When substitutional boron on the carbon site (site 1 of 3) in Nb$_{2}$CN (space group Pm) (1 out of 6) is calculated with DFT-PBEsol, the length of lattice vector a is 4.421 angstrom, the lattice parameter b is 4.421 angstrom, the lattice parameter c is 7.005 angstrom, the average of the 6 shortest interatomic distances from the doping site is 2.232 angstrom and the volumetric strain based on volume per atom is 0.679 %. We ran DFT-r2SCAN on a two-dimensional crystal of ε-InSe (1 ML) and found that its calculated bandgap energy is 2.05 eV. Measurements on InSe (P-6m2) find an optical gap of 1.9 eV (film, 2 layers, 300 K, photoluminescence). We ran DFT-PBE on a delta′-NbN(10$\bar{1}$0) slab (space group P6$_{3}$/mmc) (film thickness 5.2 Å) and found that its mean nearest-neighbor separation is 2.131 angstrom, its geometric slab thickness excluding atomic radii is 3.779 angstrom and its minimum distance between any two atoms is 2.115 angstrom. We ran DFT-PBEsol on In$_{2}$CTe (space group R3m) and found that its lowest ω$_{opt}$(Γ) (< 0 if imaginary) is 54.98 cm-1. When a V$_{2}$TaMoC$_{4}$(010) slab (space group C2/m) (film thickness 6.0 Å) is calculated with vdW-DF-cx (remark: doubtful: it includes the strain energy of another functional's geometry), the surface energy γ is 3.49 J/m^2. When a neutral copper interstitial in ordered Ge$_{2.5}$Si$_{0.5}$N$_{4}$ (space group I$\bar{4}$) (28-atom simulation cell, with respect to the elemental phases) is calculated with SevenNet-l3i5 (machine-learned potential), the defect formation energy is 4.14 eV. When a sheet of brucite H2MgO2 (space group P-3m1) (2 layers) is calculated with HSE06@PBE, the electron affinity (EA) is 0.83 eV. When substitutional niobium on the hafnium site in B1 HfC (dopant: Nb, 25%) is calculated with DFT-r2SCAN (remark: doubtful), the mean density of states in a window of roughly ±0.4 eV centred on E$_{F}$ is 0.192 states/eV per atom. We ran HSE06@PBE on Cd$_{6}$TeS$_{3}$Se$_{2}$ (space group Cm) and found that its calculated bandgap energy is 1.20 eV. When a neutral As vacancy in Ga3AlAsSb3 (space group R3m) (32-atom cell, from the pure elements) is calculated with DFT-PBEsol (remark: doubtful), the defect formation energy is 3.05 eV. We ran PBEsol+D3 on the (110) surface of B2 MgAg (space group Pm-3m) (9.3 Å film) and found that its calculated bandgap energy is 0.00 eV. In the lab, bulk MgAg (Pm-3m) shows a band gap of 0 eV (metallic, no gap). When a zinc-blende InSb(110) slab (space group F$\bar{4}$3m) (film thickness 13.7 Å) is calculated with DFT (LDA), the electron affinity (EA) is 4.18 eV. When it is measured, the electron affinity is 4.59 eV (single crystal, (110) face, photoelectric threshold minus gap).